{"formula": "Sn2GaPtBa", "sg": "#44", "xc": "MACE-MPA-0 (machine-learned potential)", "V/N [Å³/atom]": 26.1}
{"formula": "Zn3Co6Si2Ge", "sg": "#65", "xc": "r2SCAN meta-GGA", "V/N [Å³/atom]": 11.0}
{"formula": "CuAu-type InCuSe2", "case": "-3% biaxial strain in the (001) plane", "xc": "rSCAN", "V/N [Å³/atom]": 24.0, "observed": "unstrained InCuSe2 (I-42d): volume 24.24 Å³/atom (diffraction)"}
{"formula": "ordered Ta0.5Nb1.5Ni", "sg": "#38", "xc": "r2SCAN meta-GGA", "V/N [Å³/atom]": 15.4}